r²SCANh predicts that BiCuOS [P4/nmm] has a calculated electronic band gap of 1.37 eV. As measured, BiCuOS (P4/nmm) has a band gap of 1.07 eV (powder, infrared diffuse reflectance).